Calculated properties

Compound, Symmetry, Case, Theory, Remark, Result, expt.
In4Ga2Se5S, Cm, "nanosheet, 2 layers", r2SCAN+D4, -, m_e* 0.18 mₑ, -
HfVO4, Cmmm, "(100) surface, 13.1 Å film", DFT (LDA), -, magnetization M 0.17 Bohr magnetons per atom, -
TaB2, Cmmm, -, rSCAN, -, calculated band-gap energy 0.00 eV, "TaB2 (P6/mmm): band gap 0 eV (metallic, no gap)"
Co2FeAl, P4/mmm, "(110)-oriented surface, 8.1 Å film", rVV10, -, WF 4.95 eV, -
HfTi3Si8, Amm2, "neutral silicon-site vacancy (next to 2 Hf, 4 Si and 2 Ti), 36-atom cell", r2SCAN+rVV10, -, D(E) averaged from about 0.4 eV below to about 0.4 eV above E_F 0.276 states/eV per atom, -
Sn4Se7S, P3m1, -, r2SCAN+rVV10, -, calculated band-gap energy 0.97 eV, -
TiN, P63/mmc, "O substituting for N, 1 in 18", DFT-PBE, -, D(E) averaged from about 0.4 eV below to about 0.4 eV above E_F 0.385 states/eV per atom, -
NiCu, P-6m2, "(11-20) surface, 4.9 Å film", DFT-r2SCAN, -, magnetization M 0.31 Bohr magnetons per atom, -
CoPtSi2, Pmc21, "indium-on-silicon substitution (next to 4 Co, 2 Pt and 2 Si), 6.25% In", DFT-r2SCAN, -, D(E) averaged from about 0.4 eV below to about 0.4 eV above E_F 0.234 states/eV per atom, -
SiGe7, P-43m, "phosphorus-on-silicon substitution, 1 in 4", DFT-PBE, -, cell parameter a 5.737 angstrom; ⟨d⟩ from the doped site to its 4 NNs 2.463 angstrom; relative variation of the volume per atom 0.530 %, -
CrOCl, Pmmn, "nanosheet, 2 layers", DFT-HSE06, -, maximum atom-resolved spin moment 2.909 Bohr magnetons, -
Cd3S2Se, Imm2, "(010) surface, 18.8 Å film", optB86b-vdW, -, E_vac − E_CBM 4.85 eV, -
SnSiO4, P21, "N substituting for O (site 1 of 4), 1 in 16", BLYP, -, net spin magnetic moment per cell 1 Bohr magnetons; maximum atom-resolved spin moment 0.781 Bohr magnetons, -
ScHfRu2, P4/mmm, -, DFT-PBE, -, E_form -0.68 eV atom⁻¹, -
KZn4AsO3, P-6m2, -, DFT (LDA), doubtful: it includes the strain energy of another functional's geometry, E_form -1.07 eV atom⁻¹, -
Al2AsSb, R3m, "(11-20)-oriented surface, 14.6 Å film", WC, doubtful: it includes the strain energy of another functional's geometry, γ_surf 0.62 J/m^2, -
In4GaAs5, R3m, "(11-20)-oriented surface, 8.5 Å film", DFT-PBEsol, -, calculated band-gap energy 0.90 eV, "Ga0.2In0.8As (alloy, F-43m): band gap 0.51 eV (film, 300 K, direct, epitaxial single crystal on (100) GaAs, n = 1e17 to 1e18 cm-3, electroreflectance)"
Ga2Al2As3P, Pm, -, DFT (LDA), -, calculated band-gap energy 0.95 eV, -
Lu2Pd2Pb, P4/mbm, "neutral lutetium-site vacancy, 30-atom cell", DFT-r2SCAN, -, average outward displacement of the defect's nearest neighbors -0.040 angstrom; maximum host-atom displacement Δr_max 0.141 angstrom, -
zinc-blende GaSb, -, "(110)-oriented surface, 17.3 Å film", HSE06@PBE, -, ionization potential 4.71 eV, ionisation energy 4.91 eV ((110) face)
CdSnP2, R3m, "(11-20) surface, 4.2 Å film", PBEsol+D3(BJ), -, E_vac − E_CBM 4.25 eV, "CdSnP2 (chalcopyrite, I-42d): electron affinity 4.41 eV"
CsRbPt3S4, Fmm2, "(110)-oriented surface, 11.0 Å film", DFT-PBEsol, -, WF 4.08 eV, -
GeSi3, R3m, "(11-20)-oriented surface, 9.7 Å film, hydrogen-capped", DFT-r2SCAN, doubtful: it includes the strain energy of another functional's geometry, surface energy γ relative to the bulk crystal and gas-phase H2 0.191 J/m^2, -
MgO, -, "(110)-oriented film, about 7 Å thick, with Zn for the outermost Mg", RPBE, -, ionization potential 5.33 eV, -
Ni, Fm-3m, "(111) surface, 10.2 Å film", DFT-r2SCAN, -, WF 4.85 eV, work function 5.2 eV ((111) face)
AgCoNiAl3, P3m1, "(11-20)-oriented surface, 4.2 Å film", DFT-r2SCAN, doubtful: it includes the strain energy of another functional's geometry, γ_surf 1.50 J/m^2, -
In2GaAl2As5, R3m, "(11-20) surface, 4.1 Å film", vdW-DF-cx, -, E_vac − E_CBM 3.48 eV, -
HfTaNbC3, P-3m1, "zirconium-on-hafnium substitution, 1 in 6", WC, doubtful: it includes the strain energy of another functional's geometry, energy of substitution 0.22 eV, -
Pb4HfZrSn2O12, Amm2, -, DFT-PBEsol, -, direction-averaged hole mass m_h (harmonic mean) 0.631 mₑ, -
VO2(R), -, "(100)-oriented surface, 4.5 Å film", DFT-PBE, -, WF 5.08 eV, VO2 (P21/c): work function 4.81 eV
HfSSe, P3m1, "sheet, 2 layers", DFT (LDA), -, energy of cleavage 0.27 J/m^2, -
ScAlSe3, P3m1, "nanosheet, 1 layer", r2SCAN+D3(BJ), doubtful, ionization potential 4.59 eV, -